Computed values

At the PBEsol level, tetragonal Cu2FeSiS4 [No. 121] (remark: not the ground state) shows a bulk modulus B of 93 GPa.
According to PET-MAD-S 1.6 (machine-learned potential), monoclinic Cu2SiS3 [Cc] (+2.4% uniaxial strain along [001]) has a V/N of 18 Å³ per atom.
According to GW (G₀W₀@r²SCAN), orthorhombic NaBiHf2O6 [No. 44] (+2% strain along the [001] axis, no transverse cell relaxation) has a calculated minimum vertical band gap of 4.942 eV.
According to r2SCAN, monoclinic lithium platinate (Li2PtO3) [No. 12] (+1.5% axial strain in the [100] direction) has a strain energy of 1.144 meV/atom and an axial stress under uniaxial loading (tensile positive) of 2.635 GPa.
According to rev-vdW-DF2, rhombohedral gallium monosulfide (GaS) [No. 166] (remark: without LO-TO splitting) has a top zone-centre optical mode of 351 cm⁻¹. When GaS (3R rhombohedral R-3m) is measured, the highest zone-centre phonon is 362 cm⁻¹ (film, Raman).
According to LDA, trigonal ReWSe3Te [No. 156] has a ΔHf of -0.3 eV/atom.
According to MN12-L, tetragonal Ba2Ag2SeTeH2 [No. 99] has an electron band mass of 0.27 m₀.
At the PBEsol level, alpha-vanadia (+4.5% strain along the [010] axis, no transverse cell relaxation) shows a strain energy of 15.04 meV/atom and an axial stress under uniaxial loading (tensile positive) of 8.209 GPa.
At the HSE06 level, monoclinic LaBrClI [No. 6] shows a minimum first-shell coordination distance d_min of La of 2.944 Å and a largest La–ligand distance in the first coordination shell of 3.539 Å.
At the r2SCAN level, tetragonal Mg2CdZnO4 [No. 121] (biaxially strained by +2.4% in the (001) plane) shows a calculated Eg of 1.9 eV.
At the HSEsol level, Ru2Co2PtNi [P4/mmm] shows a magnetic moment of 1.2 μ_B/atom.
At the r2SCAN level, tetragonal Cr4Ru [No. 87] (biaxially strained by +2% in the (001) plane) shows an electronic density of states near the Fermi level (within about 0.2 eV) of 1.094 states/eV per atom, a strain energy of 15.07 meV/atom and a mean in-plane stress (negative in compression) of 9.850 GPa.